DFT results

ScAu2Al(110) surface in Fm-3m, film 4.6 angstroms in thickness; vdW-DF-cx; calculated band gap 0.00 eV; vs observed: bulk ScAu2Al (Fm-3m): band gap 0 eV (a metal, no gap)
Ba4Au2AsP in P2/m, neutral Cu interstitial, 32-atom cell; BEEF-vdW (remark: doubtful); net spin magnetic moment per cell 0.287 Bohr magnetons; largest atomic spin magnetic moment 0.004 Bohr magnetons
double perovskite NaLa2RuO6, point defect Li(Na), substitution level 1/4; SCAN+rVV10 (remark: not the ground state); calculated largest eigenvalue gap in the neighborhood of the Fermi level 1.121 eV; calculated E_gap (HOMO-LUMO) 1.121 eV
ordered Cs0.6Rb0.4I, film, in (100) orientation,, roughly 8 Å in thickness, a {211} face of the cubic parent, outermost cesium substituted with sodium; sX-LDA; conduction band minimum below the vacuum level 2.26 eV
Al5NP4 in I-4, point defect V(Al)⁰ (next to 4 P), calculated in a cell of 30 atoms; DFT (PBEsol) (remark: doubtful); calculated largest eigenvalue gap in the neighborhood of the Fermi level 0.723 eV
BaCa2Br6 in P-31m; r²SCAN+D3(BJ)+SOC; calculated direct gap Eg,dir 5.316 eV
NaTi5Se8 in C2/m, point defect Se(i)⁰, calculated in a cell of 28 atoms; r²SCAN-L; DOS within ~0.4 eV of EF 0.682 states/eV per atom
LaY2Cu in P4/mmm; mBEEF; DOS within ~0.2 eV of EF 1.258 states/eV per atom; average electron speed at the Fermi level 2.999 10⁵ m/s
Sc3RhAl3Sn2(10-10) surface in P-62m, film 6.0 angstroms in thickness; optB86b-vdW; calculated band gap 0.00 eV
YAuGe in Cmc2_1; r2SCAN meta-GGA (remark: doubtful: the average over energy may be far from the value at the Fermi level itself, and can even change the other way); DOS within ~0.4 eV of EF 0.415 states/eV per atom
FeCo5Al6(010) surface in Cmmm, film 12.0 angstroms in thickness; HISS (remark: doubtful: it includes the strain energy of another functional's geometry); surface energy 2.86 J m-2
SrY4In5(110) surface in P4/mmm, film 10.6 angstroms in thickness; WC; calculated band gap 0.00 eV